DFT results

At the r2SCAN+D4 level, BiSc3S6 (P21/m) shows a formation energy of -1.74 eV/atom.
At the r2SCAN+rVV10 level, hexagonal barium aluminate (P6_322) shows a volume of 14.7 Å³/atom. When it is measured, the volume is 14.82 Å³/atom (diffraction).
At the r2SCAN+rVV10 level, trigonal Li3InBi2 (P-3m1) shows a volume of 21.7 Å³/atom.
According to r2SCAN+rVV10, orthorhombic Ba2MgP2(130) (Cmc2_1) has an ionization potential of 3.17 eV.
At the r²SCAN level, rhombohedral Li7Mg6 (R-3m) shows an energy above competing phases of 0 meV/atom, a cohesive energy of 1.69 eV/atom and a states at Fermi level of 0.41 per eV per atom.
According to r²SCAN, hexagonal Er2PdSi3(10-11) (P6/mmm) has a work function of 3.33 eV.
According to r²SCAN, orthorhombic Ba2UO3N (Immm) has a volume of 18.5 Å³/atom.
At the r2SCAN+U level, monoclinic Ba3Mo2O8 (C2) shows a computed least direct gap of 1.60 eV.
According to r2SCAN0, Ca2BNF12 (R-3m) (no spin) has a volume of 14.3 Å³/atom.
According to r2SCAN+rVV10, the (20-21) surface of CaIn2P2 (P63/mmc) (remark: may be polar) has a surface energy of 0.98 J/m2.
According to r2SCAN+rVV10, trigonal Ca3Cu2Zn2P4 (P-3m1) has a shear modulus of 55 GPa and a Young's modulus of 135 GPa.
According to the study of adsorption in BEEF-vdW (on RPBE's structures), hcp yttrium(0001) has a spread of the adsorption energy of H over BEEF-vdW's ensemble of 0.13 eV, a spread of the adsorption energy of CO over BEEF-vdW's ensemble of 0.36 eV and a spread of the adsorption energy of H less that of CO over BEEF-vdW's ensemble of 0.29 eV.